First-principles data

formula & space group & system & functional & remark & result & measured \\
\hline
cubic Co$_{4}$V$_{4}$SiGe$_{3}$ & P$\bar{4}$3m & under an applied pressure of 16 GPa & r²SCAN & without LO-TO splitting & maximum zone-center phonon frequency (no LO-TO splitting) 433 cm⁻¹ & - \\
Cu2CdSnSeSTe2 & Cm & - & r²SCAN & - & mean bond length at the Se site for 4-fold coordination 2.573 Å; mean bond length at the S site for 4-fold coordination 2.422 Å & - \\
hexagonal LaFrS$_{2}$ & P6$_{3}$/mmc & - & PET-MAD-S 1.6+D3(BJ) (machine-learned potential) & - & bulk modulus 39 GPa & - \\
cubic CrGe$_{4}$ & Im$\bar{3}$m & - & r²SCAN & - & E$_{f}$ 0.29 eV atom⁻¹ & - \\
AlB2-type TiB2 & P6/mmm & - & AM05 & - & average volume per atom 8.4 Å³/atom & volume = 8.55 Å³/atom (diffraction) \\
orthorhombic ZnMg$_{2}$HgSeTe$_{3}$ & Amm2 & - & MACE-MPA-0 (machine-learned potential) & - & E$_{f}$ -0.64 eV atom⁻¹ & - \\
tetragonal ZnMgGeSe$_{4}$ & I$\bar{4}$ & at the lattice parameters of ZnCdGeSe$_{4}$ & LDA & - & theoretical minimum direct band gap 1.708 eV & - \\
trigonal Mo$_{3}$TiC$_{2}$N$_{2}$ & P$\bar{3}$m1 & - & optB88-vdW & - & density of states N(E) averaged over approximately E$_{F}$ ± 0.2 eV 0.437 states/eV per atom & - \\
monoclinic BiAg$_{2}$SbSe$_{4}$ & P2/m & - & r²SCAN+D3(BJ) & doubtful: it includes the strain energy of another functional's geometry & E$_{f}$ -0.26 eV atom⁻¹ & - \\
monoclinic Al$_{3}$CoY$_{2}$ & Cm & - & r²SCAN+rVV10 & - & E$_{f}$ -0.41 eV atom⁻¹ & - \\
trigonal VHf$_{2}$SSe$_{5}$ & P3m1 & at the lattice parameters of Hf$_{2}$SnSSe$_{5}$ & EV93 & - & density of states N(E) averaged over approximately E$_{F}$ ± 0.2 eV 0.336 states/eV per atom; spin polarization ratio near the Fermi energy 89.75 %; largest local spin magnetic moment μ$_{spin}$ 1.513 μ_B & - \\
orthorhombic InS (indium(II) sulfide) & Pnnm & (001)-plane biaxial strain: +1%, cell clamped out of plane & HSE06 & - & theoretical band gap 2.21 eV & unstrained InS (orthorhombic, Pnnm): band gap = 1.9 eV \\
tetragonal MnLiCsTe$_{2}$ & I$\bar{4}$m2 & (001)-plane biaxial strain: +1.6%, cell clamped out of plane & HSE06 & not the ground state & lowest Γ-point phonon frequency excluding acoustic modes (imaginary reported as negative) 40.04 cm⁻¹ & - \\
orthorhombic CaSr$_{2}$BaSe$_{4}$ & Cmmm & +1.5% (010) biaxial strain & TPSSh & - & theoretical minimum direct band gap 2.775 eV & - \\
tetragonal InCuSiS$_{4}$ & I$\bar{4}$ & -1% (001) biaxial strain & r²SCAN & - & average volume per atom 21.6 Å³/atom & - \\
tetragonal BaMgSi & P4/nmm & - & M06-SX & - & theoretical band gap 0.00 eV & - \\
Pt4Sn & I4/m & - & HSE12s & - & density of states N(E) averaged over approximately E$_{F}$ ± 0.2 eV 0.461 states/eV per atom & - \\
AgCu2AsSe4 & I-42m & - & r²SCAN & - & density of states N(E) averaged over approximately E$_{F}$ ± 0.2 eV 0.086 states/eV per atom & - \\
rhombohedral AgYSeTe & R$\bar{3}$m & - & rMS-RPBEl & - & E$_{f}$ -1.08 eV atom⁻¹ & - \\
tetragonal MnInCu$_{2}$Se$_{4}$ & I$\bar{4}$2m & - & HSE12 & - & magnetic moment 0.50 μB per atom & - \\
hexagonal Al$_{2}$CuAuO$_{4}$ & P$\bar{6}$m2 & - & LAK & - & effective mass of electrons 0.75 mₑ & - \\
trigonal CuAcSO$_{6}$ & P312 & - & PBEsol & - & elastic constant C$_{44}$ 61.46 GPa; largest local spin magnetic moment μ$_{spin}$ 0.866 μ_B; ν$_{H}$ 0.334; polycrystalline P-wave velocity 5.899 km/s; polycrystalline transverse sound velocity 2.942 km/s; Debye temperature Θ$_{D}$ from the average sound velocity 428.1 K & - \\
triclinic SnGaCa$_{2}$Ba$_{2}$ & P$\bar{1}$ & - & r²SCAN & - & mean bond length at the Sn site for 11-fold coordination 3.486 Å & - \\
Si2Se3S & C2 & - & PBEsol & - & E$_{f}$ -0.47 eV atom⁻¹ & - \\
monoclinic Zn$_{2}$Ba$_{3}$Sb$_{4}$ & C2/m & - & MACE-MPA-0 (machine-learned potential) & - & E$_{f}$ -0.75 eV atom⁻¹ & - \\
tetragonal Al$_{3}$P$_{2}$As & I$\bar{4}$m2 & (001)-plane biaxial strain: +3%, cell clamped out of plane & vdW-DF-cx & - & theoretical band gap 1.41 eV & - \\
orthorhombic SnMn$_{2}$Se$_{4}$ & Cmmm & - & PBEsol & - & lowest Γ-point phonon frequency excluding acoustic modes (imaginary reported as negative) 59.75 cm⁻¹ & - \\
cubic GaYF$_{6}$ & Fm$\bar{3}$m & +1% (001) biaxial strain & PBEsol & - & static relative permittivity 6.3 & - \\
orthorhombic PdRb$_{2}$F$_{3}$Cl & Amm2 & +2.25% shear deformation between [001] and [010] & SevenNet-l3i5 (machine-learned potential) & - & energy relative to the unstrained structure 0.452 meV per atom; σ$_{shear}$ 0.262 GPa & - \\
trigonal HgSnS$_{2}$ & P$\bar{3}$m1 & - & HISS+SOC & - & theoretical band gap 0.54 eV & - \\
rhombohedral Cd$_{2}$KBO$_{3}$BrCl & R3 & - & PBEsol & - & theoretical band gap 2.54 eV & - \\
Mg3Zn2Te5 & I-4m2 & - & r²SCAN & without LO-TO splitting & maximum zone-center phonon frequency (no LO-TO splitting) 298 cm⁻¹ & - \\